formula  space group  system  functional  result  experimental value
Ta2Mo4C3N3  Pmm2, #25  spin-orbit: if heavy  the Boltzmann equation for a metal (r2SCAN, scaled by Ziman's formula, with PBEsol's spin-orbit correction)  electron-phonon resistivity at 77 K in the Ziman approximation 0.70 μΩ-cm  -
CuCdGe3As5  P1, #1  temperature: 300  hybrid DFT (HSE06)  four-phonon scattering fraction for heat-carrying phonons at 300 K (BTE, HSE06) 7.6 %; phonon mean free path at 50% cumulative lattice thermal conductivity at 300 K (BTE, HSE06) 215.1 nm  -
PbCoSiO4  Cc, #9  -  Boltzmann equation in r2SCAN+U  r2SCAN+U average phonon linewidth-to-frequency ratio at 300 K 14.0 %  -
Pd3As2Se8  P-3m1, #164  -  r2SCAN+rVV10  shear elastic modulus 10 GPa; E 26 GPa  -
HfTeS  P-3m1, #164  -  DFT (PBEsol)  logarithmically averaged phonon energy ħω_log 13.5 meV; electron–phonon coupling constant times mean square phonon energy 118 meV²  -
NaAlS2  Pbca, #61  (010) surface plane  r2SCAN+rVV10  surface energy 0.71 J m-2  -
HfC  P63/mmc  -  DFT (r2SCAN)  crystal density 11.98 g/cm3; cohesive energy 7.52 eV/atom; DOS at E_F 0.211 per eV per atom  HfC (NaCl type, Fm-3m): cohesive energy = 8.225 eV per atom; HfC (face-centred cubic, Fm-3m): density = 12.7 g/cm³ (theoretical density)
SbSiTe3  R-3, #148  -  HSE06+D3  formation energy -0.12 eV/atom  -
Ba2LaGaO5  P21/c, #14  (301) surface plane  DFT (r2SCAN)  surface energy 0.74 J m-2  -
NaVO3  R3c  -  DFT (r2SCAN)  electronic part of the relative permittivity (ε_el) 5.10; frequency of the lowest Γ-point optical mode 98 cm-1; wavenumber of the highest vibrational mode at the Brillouin zone center with TO–LO splitting 935 cm-1; mean polar phonon frequency 194 cm-1  -
Co25Ni4  I-43m, #217  -  r2SCAN, for the best-conducting or the mean polarisation  E_pl of the lowest plasmon mode (best-conducting or average polarization) 6.44 eV  -
(C2H6)(CH4)(HCl)2(PCl2F)  P1, #1  -  r2SCAN+rVV10  shear elastic modulus 2 GPa; E 6 GPa  -
gold(I) iodide  P42/ncm, #138  -  r2SCAN with the gap of HSE06, with independent particles  film k at 193 nm 1.55; film refractive index at 193 nm 1.63  -
Pt2TiO6  Pbcn, #60  -  Boltzmann equation in the hybrid HSE06  off-diagonal share of the lattice thermal conductivity at 300 K in an HSE06 BTE calculation 1.83 %; κ_L,max/κ_L,min at 300 K (HSE06, BTE) 2.09; lattice thermal conductivity along the least conductive direction at 300 K (BTE, HSE06) 13.56 W m-1 K-1; mean frequency-normalised phonon linewidth at 300 K from HSE06 Boltzmann transport 1.04 %; directionally averaged HSE06 κ_L at 300 K 21.4 W m-1 K-1  -
SrNi4O8  R-3m, #166  temperature: 300  Boltzmann equation in PET-MAD, on a structure that the potential relaxed and DFT didn't  coherence fraction κ_C/κ_L at 300 K (MLIP, BTE) 18.51 %; four-phonon scattering fraction for heat-carrying phonons at 300 K (BTE, MLIP) 3.6 %; phonon mean free path at which the normalized cumulative κ_L reaches 0.5 (BTE with an MLFF, T = 300 K) 5.9 nm; lattice thermal conductivity along the a axis at 300 K from the Boltzmann transport equation with a machine learning interatomic potential 4.92 W m-1 K-1; b-axis lattice thermal conductivity at 300 K (machine-learned interatomic potential, phonon BTE) 4.92 W m-1 K-1; c-axis lattice thermal conductivity at 300 K from the Boltzmann transport equation with a machine-learned potential 2.27 W m-1 K-1  -
TaNbN2  P-6m2  -  DFT (r2SCAN)  formation energy -1.34 eV/atom  -
GaAl3As4  P-43m  temperature: 300  Boltzmann equation in r2SCAN  κ_l,avg at T = 300 K (r²SCAN) 48.7 W m-1 K-1; r2SCAN BTE phonon thermal conductivity κ_ph in the direction of poorest heat conduction at 300 K 48.66 W m-1 K-1; lattice thermal conductivity anisotropy ratio κ_max/κ_min at 300 K (BTE, r2SCAN) 1.00; mean relative phonon linewidth at 300 K (BTE, r2SCAN) 0.31 %; coherence fraction κ_C/(κ_P + κ_C) at 300 K from r2SCAN BTE calculations 0.52 %  -
palladium ditelluride  Pa-3, #205  -  DFT (r2SCAN)  total magnetic moment per atom 0.00 μ_B/atom  -
PbGa2Te4  I422, #97  -  r2SCAN+rVV10  V/N 31.6 A^3/atom  -
ZrSn2Se4  Pbam, #55  temperature: 900, bands: hse06, carriers: electrons, doping: 19  strained cells' stresses (r2SCAN+rVV10)  longitudinal modulus used as AMSET input 37 GPa  -
TiSi15C16  P3m1  -  r2SCAN with the gap of HSE06, with independent particles  film k at 532 nm 0.00; film refractive index at 532 nm 2.75  -
lutetium pyrosilicate  P41212, #92  -  r2SCAN with the gap of HSE06, with independent particles  highest principal refractive index n_max (λ → ∞) 1.79; Wemple–DiDomenico oscillator energy 12.8 eV  -
aluminum nitride  Fm-3m, #225  -  r2SCAN+rVV10  theoretical smallest direct gap 6.55 eV  AlN (F-43m): smallest direct gap = 5.93 eV (film, spectroscopic ellipsometry)
Ca4LaO5  I4/m, #87  -  DFT (r2SCAN)  shear elastic modulus 73 GPa; E 182 GPa  -
ZnIn3SnP5  C222, #21  -  DFT (r2SCAN)  total magnetic moment per atom 0.00 μ_B/atom  -
Mg2SiSe4  I-4, #82  -  DD-r2SCANH with spin-orbit coupling  theoretical band gap 3.92 eV  -
Sc5S4Cl2  R-3m, #166  -  DFT (r2SCAN)  V/N 19.4 A^3/atom  -
ScInTeSe  R3m, #160  -  DFT (r2SCAN)  crystal density 5.39 g/cm3; energy relative to competing phases 78 meV/atom; cohesive energy 3.97 eV/atom  -
TlAl3Te5  P21, #4  -  hybrid DFT (HSE06)  theoretical band gap 1.75 eV  -
ordered W0.5Mo0.5O3  Pc, #7  temperature: 900, bands: hse06, carriers: electrons, doping: 19  strained cells' levels (r2SCAN, without spin-orbit coupling)  deformation potential constant E_1 for electrons 3.2 eV  -
C16H20B2N2  P-1, #2  -  the Bethe-Salpeter equation (on r2SCAN's bands)  lowest singlet exciton binding energy from the Bethe–Salpeter equation 0.852 eV; singlet–triplet energy gap ΔE_ST 1737.8 meV; polarization-maximized oscillator strength of the lowest bright excitonic transition 3.9 per nm³; total oscillator strength density of the lowest-lying bright exciton 1.31 per nm³; E(first non-dark singlet) − E(S_1) 0.000 meV; energy of the first bright exciton relative to the lowest singlet exciton 0.000 meV  -
KY2CCl2  P63/mmc, #194  -  DFT (r2SCAN)  crystal density 3.81 g/cm3; energy relative to competing phases 60 meV/atom; cohesive energy 4.79 eV/atom; DOS at E_F 0.29 per eV per atom  -